First-principles data

Task: estimate the PET-OMat-S (machine-learned potential) result for HfMoN (P3m1).
Answer: ΔE_f -0.83 eV atom⁻¹

Q: What does PBEsol give for HfPtSi (F-43m) (ε_biax = +1.5% in the (111) plane)?
A: The Hill shear modulus is 67.48 GPa, the Young's modulus (Voigt–Reuss–Hill average) is 177.6 GPa, the strain energy per atom is 7.244 meV per atom, the average of the two in-plane principal stresses (tension taken as positive) is 4.459 GPa and the Poisson's ratio (Hill) is 0.316.

Task: estimate the PET-OMAD-S (machine-learned potential) result for ordered Ta0.5Nb0.5Ru (P4/mmm).
Answer: ΔE_f -0.26 eV atom⁻¹

Q: What does rev-vdW-DF2 give for BN (P-6m2) (-4.5% biaxial strain in the (0001) plane)?
A: The C11 is 1174 GPa, the C12 is 410.4 GPa, the C13 is 28.63 GPa, the C33 is 38.78 GPa and the C44 is -24.71 GPa.

Measurements on SiO2 (P42/mnm) find a volume of 7.77 Å³/atom (diffraction).
Task: estimate the PBE result for stishovite (SiO2) (P42/mnm).
Answer: average volume per atom 8.0 Å^3/atom

Task: estimate the r2SCAN result for ReC2 (P63/mmc).
Answer: DOS within ~0.2 eV of E_F 0.386 states/eV per atom, Drude ħω_p (rms average over x, y and z) 7.567 eV, basal-plane Drude plasma energy ħω_p 7.311 eV, intraband plasma energy for polarisation parallel to the c axis 8.054 eV, ρ_0λ averaged over transport directions 6.702 10⁻¹⁶ Ω m² and ρ_0λ within the basal plane 7.172 10⁻¹⁶ Ω m²

Experiment gives unstrained BAs (cubic (zinc blende), F-43m) a band gap of 1.82 eV (single crystal, 300 K, UV-visible absorption).
Q: What does revPBE give for cubic BAs (F-43m) (+3% biaxial strain in the (001) plane)?
A: The calculated E_g is 0.60 eV.

Q: What does r2SCAN give for ScB2C2 (P4/mbm)?
A: The ΔE_f is -0.51 eV atom⁻¹.

Task: estimate the PBE+D3 result for hcp Mg (ε_biax = +1.5% in the (0001) plane, all other strains zero).
Answer: ρ_0λ within the basal plane 9.801 10⁻¹⁶ Ω m², c-axis resistivity–mean free path product 9.118 10⁻¹⁶ Ω m², strain energy per atom 2.780 meV per atom and average of the two in-plane principal stresses (tension taken as positive) 1.273 GPa

Task: estimate the r2SCAN+D3(BJ) result for zinc-blende CdTe (F-43m) (+1.5% biaxial strain in the (111) plane).
Answer: strain energy per atom 3.510 meV per atom and average of the two in-plane principal stresses (tension taken as positive) 1.077 GPa

Task: estimate the PBE result for Ti2AlN (P63/mmc).
Answer: DOS within ~0.2 eV of E_F 0.476 states/eV per atom

Experimentally, unstrained ScAuGe (P63mc) has a volume of 18.34 Å³/atom (diffraction).
Task: estimate the r2SCAN result for ScAuGe (P63mc) (ε_biax = +1% in the (0001) plane).
Answer: average volume per atom 18.9 Å^3/atom

When ScSe (Fm-3m) is measured, a = 5.437 Å (diffraction).
Task: estimate the PBEsol result for rocksalt ScSe.
Answer: density ρ 5.241 g/cm^3, average distance from each atom to its closest neighbor 2.698 angstrom, a-axis length 5.395 angstrom and mean distance between the selenium site and the 6 closest atoms 2.698 angstrom

Q: What does PET-OMat-S (machine-learned potential) give for AgCuIn (F-43m)?
A: The Hill shear modulus is 12.35 GPa, the Young's modulus (Voigt–Reuss–Hill average) is 34.94 GPa, the C11 is 82.76 GPa, the C12 is 60.82 GPa, the C44 is 13.37 GPa and the Poisson's ratio (Hill) is 0.414.

In the lab, unstrained TiAl3 (phase not stated) shows a band gap of 0 eV (metallic, no gap).
Task: estimate the PBE result for D022 TiAl3 (-2% uniaxial deformation along [110]).
Answer: calculated E_g 0.00 eV

Q: What does r2SCAN give for AlBN2 (P3m1)?
A: The electron effective mass is 0.49 m_e.